DFT results

At the r²SCAN level, ordered Ni5Sn0.5Ge0.5 (space group C2/m, no. 12) shows a spin polarization near E_F of -52.10 %, a highest Γ-point phonon frequency of the simulation cell of 294.8 cm^-1 and a maximum spin magnetic moment on a single atom of 0.547 μ_B.

At the MACE-MPA-0 (machine-learned potential) level, V6Mo3Al2Zn (space group Immm, no. 71) shows a cell volume per atom of 14.1 Å3/atom.

According to SOGGA, ordered LiMg0.5Hg0.5Bi (space group P-4m2, no. 115) has a C44 of 15.50 GPa, a ν_VRH of 0.320, a speed of sound (longitudinal, polycrystalline) of 2.816 km s⁻¹, a transverse sound velocity v_t of the polycrystalline aggregate of 1.449 km s⁻¹ and a θ_D from elastic constants of 163.4 K.

According to r²SCAN, NiAuBi3 (space group P21/m) has a unit-cell parameter a of 7.759 Å, a b of 4.070 Å, a c lattice constant of 8.000 Å, a ρ_calc of 11.72 g/cm^3, a mean nearest-neighbour distance of 2.740 Å and an angle between the a and c axes of the conventional cell of 98.20 degrees.

At the HSE06 level, K2HgSnSe4 (space group I-42m, no. 121) (-3% biaxial strain parallel to (001)) shows a lowest zone-center optical phonon frequency (negative if imaginary) of 40.47 cm^-1.

According to HISS, Ba2Ag2Cd2S5 (space group C2/m) has a cell volume per atom of 25.1 Å3/atom.

According to mBEEF, NiB (space group P63/mmc, no. 194) has a DOS within ~0.2 eV of E_F of 0.445 states/eV per atom and a Fermi-surface average of v_F of 4.534 10⁵ m/s.

According to r²SCAN, MgTaIr2 (space group Pmmm, no. 47) has a lowest zone-center optical phonon frequency (negative if imaginary) of 97.74 cm^-1.

According to HSE03, chalcopyrite CdGeAs2 (space group I-42d) has a cell volume per atom of 25.4 Å3/atom.

At the HSE06 level, CdI2-type SiS2 shows a computed direct band gap of 2.868 eV.

At the BEEF-vdW level, alpha-TiBr3 shows a maximum spin magnetic moment on a single atom of 0.914 μ_B.

According to HSE06, ordered CaCuSb0.25As0.75 (space group I4mm, no. 107) (pressurized to 20 GPa) has a cell volume per atom of 16.8 Å3/atom.

At the r²SCAN+rVV10 level, β-As2Te3 (space group R-3m, no. 166) (+1.6% biaxial strain parallel to (0001)) shows a strain energy per atom of 3.904 meV/atom and an average in-plane stress (σ_xx + σ_yy)/2 (tensile > 0) of 1.371 GPa.

According to PBEsol, Co3RhSi8 (space group P422, no. 89) has a computed band gap of 0.00 eV.

According to PBEsol, InRu2Al3 (space group P4/mmm) has a DOS within ~0.2 eV of E_F of 0.315 states/eV per atom.

According to PBEsol, ordered In0.4Ga0.6N (space group Imm2, no. 44) has a K_0 of 162 GPa.

According to vdW-DF-cx, Au3Ag (space group Pmm2, no. 25) (pressurized to 1.5 GPa) has a computed band gap of 0.00 eV.

At the LDA level, Cs2HgI (space group Cmcm, no. 63) shows a lowest zone-center optical phonon frequency (negative if imaginary) of 11.72 cm^-1.

According to r²SCAN+rVV10, TiNb2Mn (space group Immm, no. 71) has a DOS within ~0.2 eV of E_F of 0.810 states/eV per atom and a Fermi-surface average of v_F of 3.796 10⁵ m/s.

At the r²SCAN level, ordered KMgSb0.5P0.5 (space group P21/m, no. 11) (SL with (m, n) = (2, 2)) (remark: doubtful) shows a direction-averaged hole mass m_h (harmonic mean) of 0.595 mₑ.

According to r²SCAN, Zr4CN3 (space group P-3m1) has a ΔH_f of -1.64 eV per atom.

At the MACE-MPA-0 (machine-learned potential) level, ordered CsCuTe0.75Se0.25 (space group Cm, no. 8) shows a cell volume per atom of 42.3 Å3/atom.

According to PBEsol+DMFT, VHfCN (space group I-4m2, no. 119) has a max. long-lived d moment (PM state) of 0.380 μ_B, a largest equal-time local magnetic moment of any d shell of 1.817 μ_B and a quasiparticle mass renormalization of 1.433.

According to r²SCAN+SOC, PbCd2Hg2Se5 (space group I-4m2, no. 119) has a cell volume per atom of 31.0 Å3/atom.

According to DSH, Zn2SO (space group Pm, no. 6) has a computed band gap of 2.80 eV. Experiment gives ZnO0.5S0.5 (alloy) a band gap of 2.6 eV (films by pulsed laser deposition and ALD).

According to PET-MAD-S 1.6 (machine-learned potential), TiNbRu3Al (space group Amm2, no. 38) has a cell volume per atom of 14.7 Å3/atom.

According to PBEsol, KGeP (space group P3m1, no. 156) has an electron band mass of 0.26 mₑ.

At the PBEsol level, TiBiS2 (space group P-6m2, no. 187) (+5.4% shear deformation between [11-20] and [0001]) shows a computed band gap of 0.00 eV.

At the r²SCAN level, ZnO (space group I4cm, no. 108) (-1.5% biaxial strain parallel to (110)) shows a cell volume per atom of 13.1 Å3/atom. In experiments on unstrained ZnO (P63mc), the volume is 11.80 Å³/atom (diffraction).

According to PBEsol, Cs4BeAs2 (space group R-3m) has a K_0 of 14 GPa.

According to PET-OMAD-S (machine-learned potential), WTiSiGe3 (space group Amm2) has a cell volume per atom of 14.8 Å3/atom.

According to PBEsol, Sn2HfGeN4 (space group Cm, no. 8) (+1% strain applied along the [010] axis) has a lowest zone-center optical phonon frequency (negative if imaginary) of 78.17 cm^-1, a direction-averaged optical dielectric constant of 9.765 and a long-wavelength index of refraction (isotropic average) of 3.125.